compound  symmetry  case  functional  remark  result  experimental value
Ti$_3$NbFe  #12  under 8 GPa  OFR2  -  density of states within about 0.2 eV of the Fermi level 0.968 states/eV per atom  -
TaSb  #198  same cell size and shape as ScSb  GGA-PBEsol  -  density of states within about 0.2 eV of the Fermi level 0.911 states/eV per atom  -
Cd4CsN2As  P4/mmm  on the lattice of CsZn4N2As  SCAN  -  density of states within about 0.2 eV of the Fermi level 0.138 states/eV per atom  -
Ir$_4$ZnGa$_3$  #123  -  SCAN+rVV10  -  density of states within about 0.2 eV of the Fermi level 0.142 states/eV per atom  -
TiOsFeAl  #216  +3.6% equibiaxial strain in (001)  r²SCAN  doubtful: the cells may be in different spin or electronic states, so their differences needn't come from the stated change  density of states within about 0.2 eV of the Fermi level 0.905 states/eV per atom; largest spin moment on one atom 2.234 μB; mean in-plane stress, positive in tension 4.429 GPa  -
Co  #225  -  PBEsol+SOC  -  density of states within about 0.2 eV of the Fermi level 1.156 states/eV per atom; largest spin moment on one atom 1.635 μB; largest orbital moment on one atom, in size 0.069 μB  Co (cubic close-packed (fcc), nanocrystalline, Fm-3m): ordered moment 1.8 μB (film, 21.6 nm, for Co, 300 K, SQUID magnetometry)
Sc$_2$Ti$_2$BiSb  #107  -  vdW-DF3-opt2  -  density of states within about 0.2 eV of the Fermi level 1.196 states/eV per atom  -
PtTiTaSe6  Cm  at 1 GPa  HSE  -  density of states within about 0.2 eV of the Fermi level 0.281 states/eV per atom  -